First-principles data

Crystal  Symmetry  System  Functional  Remark  Result  experiment
Al5 As3 P1 Sb1  Cm, monoclinic  -  PBEsol  doubtful  electron effective mass 0.32 m0  -
Sr2HfTiO6  I4/m  (100) surface, 5.7 Å film  PBE  -  ionisation energy 5.33 eV  -
cubic indium nitride  -  -  PET-MAD-S 1.6 (machine-learned potential)  -  V/N 15.6 Å3/atom  InN (P63mc): volume 15.39 Å³/atom (diffraction)
Co1 Fe1 (0 1 0)  Cmmm, orthorhombic  4.0 Å film  MEAM (force field)  -  specific surface energy 2.25 J m-2  -
Ti5CN4  R-3m  neutral N vacancy (site 2 of 2), 40-atom cell  PBEsol  -  average displacement of first-nearest-neighbor atoms away from the defect site 0.067 Å; maximum change in position of a host atom 0.067 Å  -
Mg2AuCu3  R-3m  neutral Cu vacancy, under -0.75% of biaxial strain in the (0001) plane ({111} on the underlying cubic axes), 24-atom cell, from the pure elements  PET-OMat-S (machine-learned potential)  -  energy of formation 0.67 eV  -
Mg7 O8 Zn1  P2/m, monoclinic  F-on-O substitution (F_O) (site 4 of 4), 1 in 16  PBEsol  -  substitutional energy 2.24 eV  -
orthorhombic ZnGeN2  Pna21  (100) surface, 8.3 Å film  HSE06@PBE  -  theoretical E_g^dir 2.272 eV  bulk ZnGeN2 (Pna21): band gap 3.2 eV
orthorhombic perovskite sodium magnesium fluoride  -  neutral F monovacancy (V_F) (3-fold site), 40-atom cell  PBEsol  -  total spin moment m_s of the cell 1 Bohr magnetons; highest spin magnetic moment among all atomic sites 0.019 Bohr magnetons  -
W3Mo  Cmmm  -  PBEsol  -  cell length a 3.149 Å; b 4.462 Å; c-axis length 8.885 Å; crystallographic density D_x 17.23 g/cm³; avg. NN distance r_NN 2.720 Å; shortest nearest-neighbor distance 2.717 Å  -
NaTl-type LiCd (1 1 1)  Fd-3m, cubic  7.8 Å film  WC  doubtful: it includes the strain energy of another functional's geometry  specific surface energy 0.71 J m-2  -
potassium tetrafluoropalladate(II) (K2PdF4)  I4/mmm, tetragonal  (0 0 1) slab, 6.4 Å film  revPBE  doubtful  DOS within ~0.2 eV of E_F 0.255 states/eV per atom  -
Cd3 Se4 Zn1 (0 1 0)  Cm, monoclinic  4.2 Å film  PET-OMAD-S+D3(BJ) (machine-learned potential)  -  specific surface energy 0.49 J m-2  -
Ru2 Si2 Y1 (1 0 0)  I4/mmm, tetragonal  4.1 Å film  r²SCAN  -  avg. NN distance r_NN 2.449 Å; geometric slab thickness excluding atomic radii 2.248 Å; shortest nearest-neighbor distance 2.334 Å  -
Al3 As3 Ga1 P1 (11-20)  R3m, rhombohedral  8.0 Å film  PBE  -  avg. NN distance r_NN 2.420 Å; geometric slab thickness excluding atomic radii 6.638 Å; shortest nearest-neighbor distance 2.334 Å  -
Al2 N7 Sc2 Y3  R3m, rhombohedral  C-on-N substitution (C_N) (site 2 of 7), 1 in 21  SevenNet-l3i5 (machine-learned potential)  -  substitutional energy 2.79 eV  -
Nb3WO8  C2/m  -  r²SCAN  -  theoretical energy gap 0.00 eV  -
Ge3 N8 Si1 Sn2  Pm, monoclinic  -  HSE06  -  theoretical energy gap 2.81 eV  -
Cd3 Sn1 Te4  P4/mmm, tetragonal  In-on-Sn substitution (In_Sn), 1 in 4  r²SCAN  -  cell length a 4.347 Å; c-axis length 12.24 Å; volumetric strain based on volume per atom -0.472 %  -
Ge2 N4 Si1  I-42d, tetragonal  Sb-on-Ge substitution (Sb_Ge), 1 in 8  r²SCAN  -  cell length a 6.838 Å; c-axis length 6.631 Å; average distance from the impurity site to the 4 nearest atoms 2.084 Å; volumetric strain based on volume per atom 3.648 %  -
Al1 Ga2 In1 O6  R3, rhombohedral  Pb-on-In substitution (Pb_In), 1 in 4  PBE  -  total spin moment m_s of the cell 0.924 Bohr magnetons; highest spin magnetic moment among all atomic sites 0.219 Bohr magnetons  -
As6 Ga5 In1  Cm, monoclinic  Fe-on-Ga substitution (Fe_Ga) (site 4 of 5), 10% Fe  PBEsol  doubtful: the moment doesn't fit the electron count, so bands are partly filled on this k-mesh  theoretical energy gap between occupied and unoccupied states 0.000 eV  -
Hf1 O6 Pb2 Ti1  R3m, rhombohedral  Ag-on-Pb substitution (Ag_Pb) (site 2 of 2), 12.5% Ag  PBEsol  -  cell length a 5.645 Å; c-axis length 13.88 Å; average distance from the impurity site to the 3 nearest atoms 2.502 Å; volumetric strain based on volume per atom -2.586 %  -
orthorhombic tridymite (silica)  C222_1, orthorhombic  -  PBE0@PBE  -  theoretical E_g^dir 8.155 eV  SiO2 (P42/mnm): optical gap 8.75 eV (single crystal, 290 K, optical absorption threshold)
N2 Nb1 Ta1 (0 1 0)  Pmm2, orthorhombic  4.4 Å film  r²SCAN  -  specific surface energy 3.36 J m-2  -
Co3 Si5 Zn1  P3m1, trigonal  -  PBE  -  DOS within ~0.2 eV of E_F 0.491 states/eV per atom; Voigt–Reuss–Hill shear modulus 39.22 GPa; modulus of elasticity (Hill average) 108.4 GPa; elastic constant C11 206.1 GPa; elastic constant C12 127.4 GPa; elastic constant C13 132.8 GPa  -
Nb1 Si6 Ta2  C222, orthorhombic  -  LDA  -  DOS within ~0.4 eV of E_F 0.308 states/eV per atom  -
ε-dititanium nitride  P4_2/mnm, tetragonal  -  PBE  -  DOS within ~0.2 eV of E_F 0.485 states/eV per atom  -
Li5Al4  P-3m1  (10-10) surface, 11.5 Å film  PBEsol  -  DOS within ~0.2 eV of E_F 0.294 states/eV per atom  -
Al2 As1 Sb1  R3m, rhombohedral  neutral Al-on-As antisite (Al_As), 28-atom cell  r²SCAN  doubtful: the moment doesn't fit the electron count, so bands are partly filled on this k-mesh  total spin moment m_s of the cell 1.166 Bohr magnetons; highest spin magnetic moment among all atomic sites 0.086 Bohr magnetons  -
Li4AgCuBi2  R3m  neutral Ag-on-Cu antisite, 32-atom cell  r²SCAN  doubtful  DOS within ~0.4 eV of E_F 0.054 states/eV per atom  -
ditantalum silicide (Ta2Si)  I4/mcm, tetragonal  -  PBEsol  -  DOS within ~0.2 eV of E_F 0.557 states/eV per atom  -